{"compound": "scheelite-type ScVO4", "space_group": "I41/a", "lab value": "ScVO4 (I41/amd): optical gap 3.49 eV (77 K, lowest band of the luminescence excitation spectrum)", "method": "DD-r2SCANH", "calculated band gap Eg [eV]": 4.35}
{"compound": "Ca₄Ni₄Pb", "space_group": "C2/m", "method": "MACE-MPA-0 (machine-learned potential)", "softest optical mode frequency at q = 0 (negative if unstable) [cm-1]": 55.68}
{"compound": "Cd₂Zn₅Te₇", "space_group": "R3m", "system": "biaxial ε∥ = -0.5%, (0001) plane", "method": "PET-OMAD-S (machine-learned potential)", "atomic volume [A^3/atom]": 29.5}
{"compound": "WSnS₄", "space_group": "Cm", "method": "HSE06+D3(BJ)", "remark": "doubtful: it includes the strain energy of another functional's geometry", "ΔHf [eV/atom]": -0.38}
{"compound": "V₂SnPt₂Se₁₀", "space_group": "Cm", "method": "r2SCAN+D3(BJ)", "atomic volume [A^3/atom]": 21.9}
{"compound": "Sr₃HfSnO₇", "space_group": "I4mm", "method": "MACE-MPA-0 (machine-learned potential)", "c44 [GPa]": 64.19, "VRH Poisson's ratio": 0.261, "longitudinal acoustic velocity (polycrystalline average) [km/s]": 6.046, "transverse acoustic velocity vT in polycrystalline form [km/s]": 3.440, "θD from elastic constants [K]": 463.6}
{"compound": "GaSb₃S₃Te₃", "space_group": "Pm", "system": "-1.5% uniaxial strain parallel to [010]", "method": "rev-vdW-DF2", "atomic volume [A^3/atom]": 27.4}
{"compound": "SnGe₅N₈", "space_group": "F-43m", "method": "DFT (r2SCAN)", "c44 [GPa]": 210.4, "VRH Poisson's ratio": 0.236, "empirical-model Hv [GPa]": 22.41, "longitudinal acoustic velocity (polycrystalline average) [km/s]": 7.991, "transverse acoustic velocity vT in polycrystalline form [km/s]": 4.697, "θD from elastic constants [K]": 708.4}